Computed values

- Zr3TiSe2Te6 (P2/m): mBEEF N(E) within ~0.4 eV of E_F 0.290 states/eV per atom
- Ni2AuCuIn2 (P3m1): GGA-PBEsol V/N 15.0 Å3/atom
- Pb2Sn4MgCdTe8 (Fmmm): PET-MAD-S 1.6 (machine-learned potential) V/N 31.8 Å3/atom
- In6S7 (P21/m), +1.6% uniaxial strain along [010]: HSE calculated lowest direct bandgap 0.821 eV [measured: unstrained In6S7 (P21/m): band gap = 0.75 eV (intrinsic dark conductivity)]
- TiSi2O6 (C2), +3.6% shear, axes [001] and [010]: GGA-PBEsol calculated bandgap 4.33 eV
- Rb2PbSe2 (Ibam), with the lattice vectors of Rb2PbTe2: AK13 (remark: doubtful) electron effective mass 3.12 m₀
- Fe4Ir2GaGe (P-4m2): HSE magnetization M 1.62 μB/atom
- SnPb3STe3 (P3m1): mBEEF E_f -0.28 eV/atom
- TiMo2TaSi4 (Pmm2), (100) plane strained biaxially by -1.2%: r²SCAN calculated bandgap 0.00 eV
- Fe3CoPtNi (P4mm): EAM (force field) (remark: doubtful: it relaxed to a cell whose proportions differ from the given one's by over 8%; without LO-TO splitting) highest phonon wavenumber at q = 0 (without LO–TO splitting) 284 1/cm
- W4Ag (I4/m): rev-vdW-DF2 (remark: doubtful: it includes the strain energy of another functional's geometry) E_f 0.49 eV/atom
- ZrTe (P-6m2), +1.5% uniaxial strain along [1-100]: r²SCAN (remark: doubtful: the average over energy may be far from the value at the Fermi level itself, and can even change the other way) N(E) within ~0.2 eV of E_F 0.146 states/eV per atom
- SiSe2 (silicon diselenide) (P-3m1): PET-OMat-S+D3(BJ) (machine-learned potential) K_0 52 GPa
- Ti2MnIr2PdAl2 (P-4m2): optB88-vdW calculated bandgap 0.00 eV
- TiSn3O8 (Immm): GGA-PBEsol hole conductivity effective mass (directional harmonic mean) 1.537 m₀
- Ag5Pd3Al (Imm2), (010) plane strained biaxially by +1.2%: EAM (force field) E_strained − E_unstrained 2.602 meV atom⁻¹, direction-averaged in-plane stress σ_ip (positive for tension) 2.134 GPa
- Cd2PbSiSb4 (I-42m): PET-OMat-S (machine-learned potential) K_0 37 GPa
- Co2N (dicobalt nitride) (Pnnm): GGA-PBEsol E_f -0.06 eV/atom
- HfZrTi6Ge4 (Amm2): r²SCAN N(E) within ~0.4 eV of E_F 0.928 states/eV per atom
- Ti3Re8Al (P3m1): GGA-PBEsol V/N 15.8 Å3/atom
- Hf2Ir3Ni4 (C2/m): PET-OMat-S (machine-learned potential) (remark: without LO-TO splitting) highest phonon wavenumber at q = 0 (without LO–TO splitting) 307 1/cm
- BaBe2ZnB2O6F2 (P-3), under 4 GPa pressure: HSE calculated lowest direct bandgap 7.735 eV
- rock-salt yttrium nitride (Fm-3m): HSE calculated bandgap 1.11 eV [measured: band gap = 1.5 eV]
- HfSn2S4Se2 (P-3m1): MACE-MPA-0+D3(BJ) (machine-learned potential) modulus of rigidity (Hill average) 22.10 GPa, modulus of elasticity (Hill average) 55.67 GPa, elastic stiffness constant C11 123.8 GPa, elastic stiffness constant C12 36.66 GPa, elastic stiffness constant C13 8.24 GPa, elastic stiffness constant C33 45.51 GPa
- KRhF6 (R-3), (10-10) plane strained biaxially by -1%: GGA-PBEsol V/N 14.3 Å3/atom
- AgBC4P4 (P-43m): r²SCAN+D4 (remark: doubtful) hole conductivity effective mass (directional harmonic mean) 1.333 m₀
- PdAgZnAl (P42/mmc): MACE-MPA-0 (machine-learned potential) V/N 15.3 Å3/atom
- InMnVBr6 (P312): optB86b-vdW N(E) within ~0.2 eV of E_F 0.630 states/eV per atom, spin polarization P close to the Fermi level 99.93 %, maximum local spin moment 4.282 μB
- YSc2InN (P4/mmm), +1.5% biaxial strain in the (100) plane: r²SCAN c-axis lattice parameter 4.820 angstrom, density 5.173 g/cm^3, average distance from each atom to its closest neighbor 2.475 angstrom, shortest center-to-vertex distance in the In coordination polyhedron 3.201 angstrom, longest In–neighbour distance in the first coordination sphere 3.324 angstrom, out-of-plane strain ε_⊥ for the (100) orientation -0.811 %
- BiGaAs2 (R3m): rev-vdW-DF2 density 6.864 g/cm^3, average distance from each atom to its closest neighbor 2.640 angstrom, lattice parameter a 3.992 angstrom, c-axis lattice parameter 22.54 angstrom, avg. NN distance at the Ga site (3 neighbors) 2.468 angstrom
- BaTa2Se2S4 (Cm), under 1 GPa pressure: HSE lattice parameter a 11.75 angstrom, b lattice parameter 4.698 angstrom, c-axis lattice parameter 9.449 angstrom, density 5.316 g/cm^3, average distance from each atom to its closest neighbor 2.416 angstrom, shortest center-to-vertex distance in the Ta coordination polyhedron 2.244 angstrom
- TlCoF6 (R-3): BEEF-vdW spin polarization P close to the Fermi level -99.63 %, maximum local spin moment 3.090 μB